Simulation summary

PBEsol predicts that TiCo intermetallic (Pm-3m) has an average volume per atom of 12.7 Å^3/atom.
PBE linear response predicts that cubic perovskite strontium cobaltate (transition: Curie) has a linear-response Curie–Weiss temperature ΘCW of 1026 K and a magnon bandwidth from linear-response theory of 589 meV.
r2SCAN predicts that Fe5RhSi2 (iron rhodium silicide) (P-4m2) has a magnetic moment per atom of 1.48 Bohr magnetons per atom.
vdW-DF-cx gives anhydrous magnesium chloride (MgCl2) (Pnma) a magnetic moment per atom of 0.00 Bohr magnetons per atom.
PBE predicts that CsBiFeI7 (cesium bismuth iron iodide) (R3m) has a magnetic moment per atom of 0.00 Bohr magnetons per atom.
r2SCAN gives NaTa3O8 (sodium tantalum oxide) (Ibam) a ρ of 8.70 g/cm³, a decomposition energy ΔEd (compound minus competing phases) of 8 meV per atom and an energy of cohesion of 6.99 eV/atom.
r2SCAN predicts that La2CN3I (Cmmm) has an average volume per atom of 19.8 Å^3/atom.
r2SCAN+rVV10 predicts that LiBeAs (F-43m) has an average volume per atom of 14.2 Å^3/atom. As measured, LiBeAs (P4/nmm) has a volume of 14.57 Å³/atom (diffraction).